{"formula": "CsMg₂Zn₂As₃", "sg": "Pmmm", "xc": "HSEsol", "computed VBM–CBM gap [eV]": 1.39}
{"formula": "Pb₂Hg₄Se₃S₃", "sg": "P1", "case": "under biaxial strain of +3% in the (001) plane, other dimensions fixed", "xc": "optB88-vdW", "computed VBM–CBM gap [eV]": 1.08}
{"formula": "NbWSi", "sg": "Fmmm", "case": "constrained to the HfWSi lattice", "xc": "HSE", "computed VBM–CBM gap [eV]": 0.00}
{"formula": "WGaAl₂", "sg": "I4/mmm", "xc": "HSE", "computed VBM–CBM gap [eV]": 0.00}
{"formula": "Y₃CuSi₂Al₃", "sg": "P-62m", "xc": "HSE", "computed VBM–CBM gap [eV]": 0.00}
{"formula": "CdAs2", "sg": "I4122", "xc": "HSE", "computed VBM–CBM gap [eV]": 0.94, "experimental value": "band gap 1.0 eV (approximate value, crystalline)"}
{"formula": "HfGe", "sg": "P6₃/mmc", "case": "input structure: wurtzite (B4)", "xc": "HSE", "computed VBM–CBM gap [eV]": 0.00, "experimental value": "HfGe (Pnma): band gap 0 eV (metallic, no gap)"}
{"formula": "AlB2N2P", "sg": "I-4m2", "case": "at 10 GPa", "xc": "HSE", "computed VBM–CBM gap [eV]": 1.98}
{"formula": "Sc₂InAlN₄", "sg": "P3m1", "xc": "r²SCANh", "computed VBM–CBM gap [eV]": 2.84}
{"formula": "PtSn", "sg": "Pnma", "xc": "LDA", "computed VBM–CBM gap [eV]": 0.00, "experimental value": "PtSn (B8_1, P63/mmc): band gap 0 eV (a metal, no gap)"}
{"formula": "ZrAlSe", "sg": "P4/nmm", "case": "on the lattice of ZrGaSe", "xc": "SCAN", "computed VBM–CBM gap [eV]": 0.00}
{"formula": "Ru₄Zn₃NiP₄", "sg": "P-43m", "xc": "PBEsol+DMFT", "computed VBM–CBM gap [eV]": 0.00}
{"formula": "ZrGe₂C₃", "sg": "Imm2", "case": "constrained to the ZrSi₂C₃ lattice", "xc": "vdW-DF2", "computed VBM–CBM gap [eV]": 0.90}
{"formula": "Y₃CuZrS₇", "sg": "P6₃mc", "xc": "HSE", "computed VBM–CBM gap [eV]": 2.65}
{"formula": "NaKAuAs", "sg": "Ama2", "xc": "SCAN+rVV10", "computed VBM–CBM gap [eV]": 0.96}
{"formula": "Rb2PdF6", "sg": "P-3m1", "xc": "BLYP", "computed VBM–CBM gap [eV]": 2.03}
{"formula": "GaAl₂BAs₄", "sg": "Pmm2", "xc": "SOGGA11-X", "computed VBM–CBM gap [eV]": 3.13}
{"formula": "HgSb₂Se₂Cl₂", "sg": "C2/m", "case": "(001)-plane biaxial strain: +0.8%", "xc": "GW (G₀W₀@PBE)", "computed VBM–CBM gap [eV]": 1.51}
{"formula": "ScAgCr₂O₈", "sg": "I-4m2", "case": "at 7.5 gigapascals", "xc": "M06", "computed VBM–CBM gap [eV]": 2.47}
{"formula": "HfMn₃CuZn", "sg": "R3m", "xc": "LDA", "computed VBM–CBM gap [eV]": 0.00}
{"formula": "Ta₂InC", "sg": "R3m", "case": "constrained to the Hf₂InC lattice", "xc": "LDA", "computed VBM–CBM gap [eV]": 0.00}
{"formula": "LiAgCu", "sg": "P3m1", "case": "constrained to the PdAgCu lattice", "xc": "LDA", "computed VBM–CBM gap [eV]": 0.00}
{"formula": "Hf₂CN", "sg": "I4₁/amd", "xc": "HSE", "computed VBM–CBM gap [eV]": 0.00}
{"formula": "Sc₄S₃O₄", "sg": "Amm2", "xc": "GGA-PBEsol", "computed VBM–CBM gap [eV]": 1.49}